Calculated properties

[B3PW91] PdCs2H4 (P42/mnm), uniaxial strain ε = +2.4% along [001]: calculated band gap = 4.59 eV
[r2SCAN] Zn2Ca2SiGe (C2/m): density of states within about 0.4 eV of the Fermi level = 0.233 states/eV per atom, highest zone-centre vibration of the computed cell = 331.9 cm⁻¹, energy of mixing from CaZnSi and CaZnGe in the P63/mmc structure = -0.093 meV/atom
[r2SCAN] NaInHfF6 (P312): static dielectric constant = 12.3
[HSEsol+SOC] InCu2Ba (R-3m): volume = 24.7 Å³ per atom
[SevenNet-l3i5 (machine-learned potential)] Al3AuRu2 (Cmmm): bulk modulus = 172 GPa
[r2SCAN] CoRuHfP2 (I-4m2): calculated band gap = 0.00 eV
[GW (G0W0@r2SCAN)] double perovskite YNaCs2I6 (Fm-3m): calculated band gap = 5.54 eV; vs experiment: YNaCs2I6 (P21/c): optical gap = 3.65 eV (powder, diffuse reflectance)
[rMS-RPBEl] AgHgPSe4 (Pc) (remark: doubtful: it includes the strain energy of another functional's geometry): formation energy = -0.07 eV per atom
[r2SCAN] Ni2PtFe3 (P3m1): lowest optical phonon at the zone centre (negative if imaginary) = -66.43 cm⁻¹
[PET-OMat-S (machine-learned potential)] AlTi2C (R-3m), (11-20)-plane biaxial strain: -1%: volume = 13.8 Å³ per atom
[LDA] AlNiGe (P4/nmm) (remark: doubtful: it includes the strain energy of another functional's geometry): formation energy = -0.40 eV per atom
[SevenNet-0 (machine-learned potential)] Ga2CaSiPN3 (Cm) (remark: doubtful: the cell and its end members may not have kept one structure): energy of mixing from CaGa2SiN4 and CaGa2SiP4 in the I-42m structure = 126.6 meV/atom
[CHGNet 0.3.0 (machine-learned potential)] geikielite (TiMgO3), uniaxial strain ε = -2.4% along [1-100]: energy relative to the unstrained cell = 3.448 meV/atom, uniaxial stress, positive in tension = -4.390 GPa
[PBEsol+SOC] CoCu2In2 (P3m1), at 4 GPa: density of states within about 0.2 eV of the Fermi level = 0.713 states/eV per atom, largest orbital moment on one atom, in size = 0.040 μB
[PBEsol] inverse perovskite InSc3C: volume = 18.2 Å³ per atom
[PBEsol+DMFT] AlCuPd2 (Cmmm): largest lasting moment of a d shell in the paramagnet = 0.019 μB, largest instantaneous moment of a d shell = 0.656 μB, mass enhancement of the quasiparticles = 1.012